First-principles data

Within DFT-PBEsol, Si-site Ge in tetragonal Pt2Si (sublattice concentration 1/8) is found to have a substitutional energy of 1.09 eV.
Within DFT-r2SCAN, the (1 1 0) surface plane of B2 MoW (13.3 Å thick film) is found to have a work function Φ of 4.67 eV.
The (110) surface of Ni2MnFe in P4/mmm (7.4 Å film) was studied in PET-OMat-S (machine-learned potential), where its γ_surf equals 2.15 J/m^2.
Within DFT (LDA), Ge9Sn in Cm is found to have an average volume per atom of 23.4 Å3/atom.
The (1 1 1) surface plane of bcc Fe in Im-3m (8.9 Å thick film) was studied in DFT-PBEsol, where its work function Φ equals 4.09 eV. In experiments on it, the work function is 4.81 eV ((111) face).
Within DFT-PBEsol, Co substituting for Ru in TiNbRu2 in P4/mmm (1 in 16) (remark: doubtful) is found to have a density of states within about 0.4 eV of the Fermi energy of 0.778 states/eV per atom and a spin polarisation in the vicinity of the Fermi level of 1.49 %.
Re-site Ti in hexagonal ReB2 (sublattice concentration 1/8) was studied in DFT-PBE, where its lattice parameter a equals 2.907 angstrom, its lattice parameter c equals 7.542 angstrom, its mean dopant-site bond length (CN = 8) equals 2.280 angstrom and its change in average atomic volume equals 0.385 %.
Within DFT (LDA), AlNiLaSb in Pmn2_1 (remark: doubtful: it includes the strain energy of another functional's geometry) is found to have a formation energy from the elements of -0.51 eV/atom.